| Compound | Space group | Case | Method | Remark | Result | lab value |
|---|---|---|---|---|---|---|
| ordered MnZn₀.₅Hg₀.₅Sb₂ | P3̄m1 | - | MACE-MPA-0 (machine-learned potential) | not the ground state | lowest optical-branch frequency at the BZ center (negative for an imaginary mode) 18.62 cm-1 | - |
| ordered Sc₀.₆In₀.₂Al₀.₂N | Cm | - | r2SCAN | - | lowest optical-branch frequency at the BZ center (negative for an imaginary mode) 138.8 cm-1; ⟨ε∞⟩ 7.953; directionally averaged long-wavelength refractive index 2.820 | - |
| Fe2Pt3PdNi2 | Pmm2 | - | MACE-MPA-0 (machine-learned potential) | - | lowest optical-branch frequency at the BZ center (negative for an imaginary mode) 88.88 cm-1 | - |
| ordered Ba₀.₅Sr₀.₅Zr₀.₅Ti₀.₅O₃ | F4̄3m | under 5 GPa | PBEsol | - | lowest optical-branch frequency at the BZ center (negative for an imaginary mode) -97.11 cm-1; ⟨ε∞⟩ 5.499 | - |
| YHF | F4̄3m | - | SevenNet-0 (machine-learned potential) | - | lowest optical-branch frequency at the BZ center (negative for an imaginary mode) 229.3 cm-1 | - |
| ScInN2 | P3m1 | -3% biaxial strain in the (0001) plane | revPBE+D3(BJ)-ATM | - | lowest optical-branch frequency at the BZ center (negative for an imaginary mode) 101.3 cm-1; ⟨ε∞⟩ 6.646 | - |
| ordered In₀.₂₅Ga₀.₂₅Al₀.₅P | P3m1 | +3% (0001) biaxial strain, out-of-plane dimension fixed | GFN1-xTB (tight binding) | - | lowest optical-branch frequency at the BZ center (negative for an imaginary mode) 51.08 cm-1 | - |
| PbBrI | P3m1 | - | rev-vdW-DF2 | - | lowest optical-branch frequency at the BZ center (negative for an imaginary mode) 62.03 cm-1 | - |
| zincblende zinc(II) sulfide | - | under biaxial strain of +2% in the (001) plane | LDA | - | lowest optical-branch frequency at the BZ center (negative for an imaginary mode) 280.6 cm-1; ⟨ε∞⟩ 6.146; directionally averaged long-wavelength refractive index 2.479 | unstrained ZnS (F-43m): refractive index = 2.37 (at 589 nm); unstrained ZnS (sphalerite, F-43m): electronic permittivity = 5.2 |
| cubic lanthanum trihydride | - | [110] axis strained uniaxially by -1% | MACE-MPA-0 (machine-learned potential) | - | lowest optical-branch frequency at the BZ center (negative for an imaginary mode) 375.0 cm-1 | - |
| Ga₃N₂Bi | I4̄m2 | - | PET-OMAD-S (machine-learned potential) | - | lowest optical-branch frequency at the BZ center (negative for an imaginary mode) 25.28 cm-1 | - |
| ordered Mg₀.₇₅Cd₀.₂₅S₀.₇₅Se₀.₂₅ | Amm2 | - | PBE | - | lowest optical-branch frequency at the BZ center (negative for an imaginary mode) 50.08 cm-1 | - |
| LaGaB₂O₆ | R3 | - | PBE | - | lowest optical-branch frequency at the BZ center (negative for an imaginary mode) 107.1 cm-1 | - |
| titania | P3₂21 | fixed SnO₂ cell | PBEsol | - | lowest optical-branch frequency at the BZ center (negative for an imaginary mode) 96.21 cm-1; ⟨ε∞⟩ 3.983; directionally averaged long-wavelength refractive index 1.996; Δn (ne − no) 0.140 | unstrained TiO2 (phase not stated): refractive index = 2.5 (white pigment); unstrained TiO2 (rutile, P42/mnm): electronic permittivity = 7.37 (weighted mean over directions), size of the birefringence = 0.287 (visible) |
| ordered Al₀.₅In₀.₅ | P4/mmm | [001] axis strained uniaxially by +3% | PET-OMat-S (machine-learned potential) | doubtful: it relaxed to a cell whose proportions differ from the given one's by over 8% | lowest optical-branch frequency at the BZ center (negative for an imaginary mode) 71.41 cm-1 | - |
| iridium dioxide | P4₂/mnm | - | r2SCAN | - | lowest optical-branch frequency at the BZ center (negative for an imaginary mode) 173.0 cm-1 | - |